At the DFT-PBEsol level, In on the Ti site in cubic perovskite strontium titanium trioxide (25% In-doped) shows a lattice constant a of 3.966 Å, a mean distance from the doped site to its 6 nearest neighbours of 2.086 Å and a change in volume per atom of 5.499 %.

According to DFT-PBE, Sn substituting for As (site 3 of 4) in GaIn3As4 [R3m] (1 in 16) has a lattice constant a of 4.320 Å, a lattice constant c of 42.44 Å, a mean distance from the doped site to its 4 nearest neighbours of 2.714 Å and a change in volume per atom of 1.486 %.

According to DFT-r2SCAN, Sn2Si4C3Ge3 [P3m1] has a lattice constant a of 3.658 Å and a lattice constant c of 18.15 Å.

According to DFT-PBEsol, Heusler VCo2Sn has a lattice constant a of 5.935 Å, a density of 9.134 g/cm³, a mean distance to the nearest neighbour of 2.570 Å and a mean distance from V to its 8 nearest neighbours of 2.570 Å. Experiment gives it a = 5.98 Å (L2_1).

According to DFT-r2SCAN, In substituting for Hg (next to 4 Te) in Cd3Hg2Se2Te3 [Cm] (1 in 6) has a lattice constant a of 7.914 Å, a lattice constant b of 4.559 Å, a lattice constant c of 18.56 Å, a mean distance from the doped site to its 4 nearest neighbours of 2.816 Å and a change in volume per atom of 0.875 %.

At the DFT-PBEsol level, orthorhombic MnFeNi2 [#47] (remark: not the ground state) shows a lattice constant a of 2.442 Å, a lattice constant b of 3.550 Å, a lattice constant c of 4.901 Å, a density of 8.916 g/cm³, a mean distance to the nearest neighbour of 2.442 Å and a shortest distance between two atoms of 2.442 Å.

At the DFT-r2SCAN level, Ti substituting for Hf in Hf2N2S [P-3m1] (1 in 12) shows a lattice constant a of 3.556 Å, a lattice constant c of 6.387 Å, a mean distance from the doped site to its 4 nearest neighbours of 1.998 Å and a change in volume per atom of -0.956 %.

According to DFT-r2SCAN, Hf2TiCN2 [P3m1] has a lattice constant a of 3.175 Å, a lattice constant c of 7.690 Å, a density of 11.00 g/cm³, a mean distance to the nearest neighbour of 2.204 Å and a shortest distance between two atoms of 2.178 Å.

At the DFT-r2SCAN level, Ti substituting for Ge in GeSiO4 [Cmmm] (1 in 4) shows a lattice constant a of 6.085 Å, a lattice constant b of 6.156 Å, a lattice constant c of 2.786 Å, a mean distance from the doped site to its 6 nearest neighbours of 1.925 Å and a change in volume per atom of 1.727 %.

At the DFT-PBEsol level, PtPdGeSi [Pmn21] shows a lattice constant a of 3.574 Å, a lattice constant b of 5.684 Å, a lattice constant c of 6.045 Å, a density of 10.88 g/cm³, a mean distance to the nearest neighbour of 2.447 Å and a shortest distance between two atoms of 2.417 Å.

At the DFT-PBEsol level, Te on the As site (5-fold site) in monoclinic In3GaAs2Sb2 [#6] (1 in every 8 substituted) shows a lattice constant a of 6.226 Å, a lattice constant b of 5.668 Å, a lattice constant c of 6.261 Å, a mean distance from the doped site to its 5 nearest neighbours of 3.000 Å and a change in volume per atom of 1.608 %.

At the DFT-PBEsol level, Si on the Sc site in hexagonal ScAl2N3 [#186] (1 in every 6 substituted) shows a lattice constant a of 3.216 Å, a lattice constant c of 15.21 Å, a mean distance from the doped site to its 4 nearest neighbours of 1.754 Å and a change in volume per atom of -2.525 %.

At the DFT-PBE level, trigonal GeSi3C3Sn [#156] shows a lattice constant a of 3.378 Å and a lattice constant c of 11.58 Å.

According to DFT-PBE, C on the N site (site 8 of 8) in monoclinic GeSn2N4 [#6] (1 in every 16 substituted) has a lattice constant a of 8.629 Å, a lattice constant b of 3.363 Å, a lattice constant c of 8.769 Å, a mean distance from the doped site to its 3 nearest neighbours of 2.075 Å and a change in volume per atom of 2.123 %.

According to DFT-r2SCAN, ZnIn2S4 [I-4] has a lattice constant a of 5.497 Å and a lattice constant c of 11.20 Å.

According to DFT-PBEsol, Sb on the Mg site in tetragonal MgTe (magnesium telluride) [#139] (+1.5% equibiaxial strain parallel to (001), Sb doping level 3.7%) has a lattice constant a of 4.239 Å, a lattice constant c of 5.896 Å, a mean distance from the doped site to its 6 nearest neighbours of 3.021 Å and a change in volume per atom of 0.582 %.

According to DFT-PBEsol, Zn on the In site (site 3 of 4) in orthorhombic In5Sc3N8 [#35] (10% Zn-doped) has a lattice constant a of 6.919 Å, a lattice constant b of 6.943 Å, a lattice constant c of 9.844 Å, a mean distance from the doped site to its 4 nearest neighbours of 2.052 Å and a change in volume per atom of -1.496 %.

According to DFT-PBE, Cd on the In site in rhombohedral InAlS3 [#148] (12.5% Cd-doped) has a lattice constant a of 6.343 Å, a lattice constant c of 17.32 Å, a mean distance from the doped site to its 6 nearest neighbours of 2.717 Å and a change in volume per atom of 0.118 %.

According to DFT-PBE, S on the N site (site 1 of 2) in beta-trisilicon tetranitride [#176] (1 in every 16 substituted) has a lattice constant a of 7.785 Å, a lattice constant c of 2.965 Å, a mean distance from the doped site to its 3 nearest neighbours of 2.158 Å and a change in volume per atom of 4.716 %.

According to DFT-PBEsol, hexagonal ZrN (zirconium(III) nitride) [#194] has a lattice constant a of 3.163 Å and a lattice constant c of 5.438 Å.

At the rev-vdW-DF2 level, monoclinic HfTaTe4 [#10] shows a lattice constant a of 6.583 Å, a lattice constant b of 3.793 Å, a lattice constant c of 6.743 Å, a density of 8.579 g/cm³, a mean distance to the nearest neighbour of 2.827 Å and a β of the conventional cell of 90.03 °.

According to DFT (LDA), Cr3Si-type V3Ge has a lattice constant a of 4.665 Å. Experimentally, it has a = 4.76 Å (diffraction).

According to PBE+D3(BJ), Sb substituting for Te in WVS2Te2 [P-6m2] (12.5% Sb) has a lattice constant a of 3.248 Å, a lattice constant c of 13.17 Å, a mean distance from the doped site to its 3 nearest neighbours of 2.763 Å and a change in volume per atom of -0.447 %.

At the DFT-PBE level, a two-dimensional structure of HfZrSn2S4Se4 shows a lattice constant a of 3.731 Å, a lattice constant b of 6.600 Å, a mean distance to the nearest neighbour of 2.600 Å, a height between the outermost atoms of 3.228 Å, a mean distance from Hf to its 6 nearest neighbours of 2.638 Å and a mean distance from Zr to its 6 nearest neighbours of 2.656 Å.

At the DFT-PBE level, Sb on the Te site (next to 4 Cd) in trigonal MgCd2Te3 [#156] (1 in every 12 substituted) shows a lattice constant a of 4.633 Å, a lattice constant c of 11.48 Å, a mean distance from the doped site to its 4 nearest neighbours of 2.816 Å and a change in volume per atom of -0.217 %.

At the DFT-PBE level, S on the I site in trigonal Sr2H3I [#164] (1 in every 4 substituted) shows a lattice constant a of 4.232 Å, a lattice constant c of 7.434 Å, a mean distance from the doped site to its 20 nearest neighbours of 3.706 Å and a change in volume per atom of -4.410 %.

At the PBE+D3(BJ) level, rhombohedral Bi2SSeTe [#160] shows a lattice constant a of 4.167 Å, a lattice constant c of 28.55 Å, a density of 7.619 g/cm³, a mean distance to the nearest neighbour of 2.946 Å and a mean spacing of the layers of 9.515 Å.

At the DFT-PBEsol level, orthorhombic dicadmium stannate shows a lattice constant a of 5.578 Å, a lattice constant b of 9.919 Å, a lattice constant c of 3.199 Å, a density of 7.646 g/cm³, a mean distance to the nearest neighbour of 2.132 Å and a shortest distance between two atoms of 2.059 Å. In the lab, it shows a = 5.546, b = 9.888, c = 3.193 Å (diffraction, on the paper's own axes).

At the DFT-PBEsol level, Sb on the Ge site in monoclinic GeSi2O6 [#5] (1 in every 4 substituted) shows a lattice constant a of 8.733 Å, a lattice constant b of 4.927 Å, a lattice constant c of 5.644 Å, a mean distance from the doped site to its 4 nearest neighbours of 1.969 Å and a change in volume per atom of 3.326 %.

According to DFT-PBEsol, wurtzite magnesium monoxide [#186] has a lattice constant a of 3.302 Å and a lattice constant c of 5.026 Å.

According to DFT-PBE, a (111) film of La3In (about 9 Å thick) has a lattice constant a of 7.178 Å, a mean distance to the nearest neighbour of 3.443 Å and a height between the outermost atoms of 5.837 Å.

According to DFT-r2SCAN, Al on the Si site in monoclinic Ge3SiO8 [#12] (1 in every 4 substituted) has a lattice constant a of 8.732 Å, a lattice constant b of 5.662 Å, a lattice constant c of 4.369 Å, a mean distance from the doped site to its 6 nearest neighbours of 1.883 Å and a change in volume per atom of 1.034 %.